Calculated properties

RhPd3 (C2/m) by DFT (PBEsol) -> V/N 14.3 Å³ per atom
FePt6Ni (P4/mmm), +3% biaxial strain in the (001) plane by EAM (force field) -> V/N 14.1 Å³ per atom
rhombohedral graphite (C), +1.5% uniaxial strain parallel to [11-20] by rev-vdW-DF2 -> V/N 8.9 Å³ per atom; vs lab value: unstrained C (R-3m): volume = 8.74 Å³/atom (diffraction)
Hf3S5Te (P3m1), (0001) in-plane biaxial strain of +3.6% by r²SCAN+D3(BJ) -> V/N 24.8 Å³ per atom
Sc4CdCu2Zn (R-3m), (0001) in-plane biaxial strain of -0.75% by PET-OMat-S (machine-learned potential) -> V/N 18.7 Å³ per atom
Ba2CuO3 (Immm) by r2SCAN meta-GGA -> V/N 17.0 Å³ per atom
Ag2TiF6 (P-31m) by PBEsol+U -> V/N 14.3 Å³ per atom
Pt10CdIn (Cmmm), (001) in-plane biaxial strain of -0.8% by r2SCAN meta-GGA -> V/N 15.8 Å³ per atom
SnS (P21/m), +2% biaxial strain in the (001) plane by rev-vdW-DF2 -> V/N 25.0 Å³ per atom; vs lab value: unstrained SnS (Pnma): volume = 24.19 Å³/atom (diffraction)
Sc2Al3P3S3 (Pmm2) by N12 -> V/N 22.9 Å³ per atom
Sc4BiS3 (I4/mmm) by r2SCAN meta-GGA -> V/N 20.4 Å³ per atom
CSe2 (Pnma), external pressure of 8 GPa by rVV10 -> V/N 20.4 Å³ per atom
ThSi2-type PuSi2 by PET-OMat-S (machine-learned potential) (remark: not the ground state) -> V/N 18.6 Å³ per atom; vs lab value: volume = 17.99 Å³/atom (diffraction)
MgTi2TaO6 (R3), (0001) in-plane biaxial strain of -1.6% by PET-OMat-S (machine-learned potential) -> V/N 10.8 Å³ per atom
L12 TiPd3 by HSE12s -> V/N 14.6 Å³ per atom; vs lab value: volume = 13.94 Å³/atom (diffraction)
Nb4AlC3 (P63/mmc) by r2SCAN meta-GGA -> V/N 13.0 Å³ per atom
MoPt3 (Pmmm) by MEAM (force field) -> V/N 14.9 Å³ per atom
Sn2TiPtSe8 (P2/m), external pressure of 2 GPa by rev-vdW-DF2 -> V/N 22.6 Å³ per atom
TaSe2 (P-6m2), +1.5% biaxial strain in the (0001) plane by r²SCAN+D3(BJ) -> V/N 22.6 Å³ per atom; vs lab value: unstrained TaSe2 (P63/mmc): volume = 21.58 Å³/atom (diffraction)
RbGaHf2O6 (P4/mmm), (110) in-plane biaxial strain of +1.5% by MACE-MPA-0+D3(BJ) (machine-learned potential) -> V/N 14.9 Å³ per atom
C20H12N4NiS8 (P-1), external pressure of 1 GPa by rVV10 -> V/N 11.7 Å³ per atom; vs lab value: C20H12N4NiS8 (P-1) at ambient pressure: volume = 13.13 Å³/atom (293 K, diffraction)
CrSn4C5 (P3m1) by DFT (PBEsol) -> V/N 14.9 Å³ per atom
NaIrS2 (P-3m1) by DFT (PBEsol) -> V/N 17.8 Å³ per atom
YPtSn (F-43m) by MACE-MPA-0 (machine-learned potential) -> V/N 25.1 Å³ per atom
InS (I4/mmm), external pressure of 0.5 GPa by PET-OMat-S (machine-learned potential) -> V/N 22.7 Å³ per atom; vs lab value: InS (Pnnm) at ambient pressure: volume = 23.29 Å³/atom (diffraction)
BaLa2PdO5 (P4/mbm) by r2SCAN meta-GGA -> V/N 15.6 Å³ per atom
V2PdLi (P4/mmm) by r2SCAN meta-GGA -> V/N 13.1 Å³ per atom
PtCu3 (Pmm2) by DFT (PBEsol) -> V/N 12.5 Å³ per atom
Ti2Fe2Ir4CoNi3Ga4 (Fmm2) by PET-OMat-S (machine-learned potential) -> V/N 13.3 Å³ per atom
Cl3F (Cmc21) by r²SCAN+D3(BJ) -> V/N 23.6 Å³ per atom
Au2ZnO4 (Fd-3m) by DFT (PBEsol) -> V/N 12.8 Å³ per atom
Cr2Mn3Al (P4/mmm) by DFT (PBEsol) -> V/N 11.1 Å³ per atom